As measured, Co1 Ga1 (Pm-3m) has a volume of 11.92 Å³/atom (diffraction). DFT (r2SCAN) predicts that Co1 Ga1 (R-3m, No. 166) has a V/N of 11.5 Å³ per atom. DD-PBE0 predicts that Al6 N5 P1 (P31m, No. 157) (+2.4% biaxial strain in the (0001) plane, other dimensions held) has a computed VBM–CBM gap of 4.20 eV. DFT (r2SCAN) gives O8 Pb2 Ti3 (C2/m, No. 12) (+1.5% biaxial strain in the (010) plane, other dimensions held) an average nearest-neighbor distance of 2.005 angstrom, a minimum distance from Pb to its nearest neighbors of 2.285 angstrom and a d_max from Pb to its first coordination shell of 2.351 angstrom. DFT (r2SCAN) predicts that Se2 Te2 V1 W1 (P3m1, No. 156) has a net magnetic moment μ of 0.17 Bohr magnetons per atom. hybrid DFT (HSE06) gives B1 Ga2 N5 Sc2 (Imm2, No. 44) a computed E_g (direct) of 3.102 eV. r²SCAN+rVV10 gives Ir2 Zr1 (Cmmm, No. 65) a formation enthalpy of -0.85 eV atom⁻¹. hybrid DFT (HSE06) gives N3 Ru2 Zr1 (P4/mmm, No. 123) an electronic density of states near the Fermi level (within about 0.4 eV) of 0.283 states/eV per atom, a spin polarisation of the electronic states near the Fermi level of -43.16 % and a largest local magnetic moment (spin contribution) of 1.202 μ_B. DFT (r2SCAN) predicts that Mg1 S2 Zn1 (R3m, No. 160) (-3% biaxial strain in the (0001) plane) has an a-axis length of 3.783 angstrom, a c-axis length of 19.57 angstrom, a crystal density of 3.159 g/cm^3, an average nearest-neighbor distance of 2.337 angstrom, a minimum distance from Mg to its nearest neighbors of 2.379 angstrom and a d_max from Mg to its first coordination shell of 2.442 angstrom.